L12 FePd3 | DFT (LDA) | magnetic moment per atom 1.0 Bohr magnetons per atom [experimental value: saturation moment per atom = 0.975 μB (Cu3Au type (L1_2))]
rhombohedral Cr6PSb5 in R32, No. 155 | DFT-PBEsol | magnetic moment per atom 1.2 Bohr magnetons per atom
monoclinic CdCo2MgO4 in Pm, No. 6 | DFT-PBE (remark: not the ground state) | magnetic moment per atom 0.8 Bohr magnetons per atom
monoclinic CdMnO6Si2 in C2/c, No. 15 | DFT-r2SCAN | magnetic moment per atom 0.5 Bohr magnetons per atom
orthorhombic Fe2In6LaNi in Pmmn, No. 59 | DFT-PBE | magnetic moment per atom 0.4 Bohr magnetons per atom
tetragonal Li2Se2V in P-4m2, No. 115, strained +6.75% in shear between [001] and [100] | DFT-r2SCAN | magnetic moment per atom 0.6 Bohr magnetons per atom
orthorhombic Hf3N5V2 in Immm, No. 71, same cell size and shape as Hf3Zr2N5 | DFT-PBE (remark: doubtful) | magnetic moment per atom 0.3 Bohr magnetons per atom
trigonal Co2MnPb2Ru in P-3m1, No. 164, [1-100] axis strained uniaxially by +1.5% | DFT-r2SCAN | magnetic moment per atom 1.0 Bohr magnetons per atom
L10 NiPd | DFT-PBEsol | magnetic moment per atom 0.5 Bohr magnetons per atom
tetragonal Co2NiRu3 in P4/mmm, No. 123, same cell size and shape as Fe3Co2Ni | DFT-r2SCAN | magnetic moment per atom 0.8 Bohr magnetons per atom
Ba4CoRe2O12 in R-3m | DFT-r2SCAN | magnetic moment per atom 0.2 Bohr magnetons per atom [experimental value: saturation moment per atom = 0.08421 μB (powder, 1.8 K, SQUID saturation magnetization)]
tetragonal KMnP in P4/nmm, No. 129, at 8 GPa | DFT-PBE (remark: not the ground state) | magnetic moment per atom 0.4 Bohr magnetons per atom
BaSrRu2O6 in P4/mmm | BLYP | magnetic moment per atom 0.4 Bohr magnetons per atom
tetragonal CeRu2Si2 in I4/mmm, No. 139 | DFT (LDA) | magnetic moment per atom 0.0 Bohr magnetons per atom
calcite-type BFeO3, opposite spins on successive (0001) layers | DFT-PBEsol | magnetic moment per atom 0.0 Bohr magnetons per atom
trigonal CCrN2Ti2 in P-3m1, No. 164, -2.25% (11-20) biaxial strain | DFT-PBEsol | magnetic moment per atom 0.4 Bohr magnetons per atom